formula & space group & case & functional & remark & volume per atom [Å3/atom] & observed \\
\hline
ZnMgO$_2$ & Pmc2$_1$ & uniaxially strained by +2% along [100] & PET-MAD-S 1.6 (machine-learned potential) & - & 11.9 & - \\
AgHF2 & R-3m & - & PBEsol+D3(BJ) & - & 13.6 & - \\
Ge$_3$Si$_3$N$_8$ & P$\bar{6}$ & +0.75% (0001) biaxial strain & PET-OMat-S+D3(BJ) (machine-learned potential) & - & 11.5 & - \\
Sn$_2$NiCo$_2$S$_2$ & C2/m & -1.5% (001) biaxial strain & MACE-MPA-0 (machine-learned potential) & - & 15.5 & - \\
SnBaO$_2$Te & P4/mmm & - & DFT (PBE) & - & 22.9 & - \\
Ni$_2$Co$_4$Hf$_3$Si$_6$ & F222 & +1% (001) biaxial strain & DFT (PBEsol) & - & 13.3 & - \\
disodium sulfide (Na$_2$S) & P6$_3$/mmc & under an applied pressure of 8 GPa & DFT (LDA) & - & 16.1 & Na2S (Fm-3m) at ambient pressure: volume = 23.39 Å³/atom (diffraction) \\
VCoSi & F-43m & - & DFT (PBEsol) & - & 12.8 & VCoSi (Pnma): volume = 12.23 Å³/atom (293 K, diffraction) \\
Cu$_3$Fe & P4/mmm & - & PET-OMat-S (machine-learned potential) & - & 11.8 & - \\
cubic zirconium oxide & Fm$\bar{3}$m & - & LAK & - & 11.3 & volume = 11.34 Å³/atom (diffraction) \\
TiBiRu2O6 & R3 & - & MACE-MPA-0 (machine-learned potential) & - & 11.8 & - \\
Sc$_2$NiO$_4$ & I4/mmm & - & DFT (PBEsol) & doubtful & 10.4 & - \\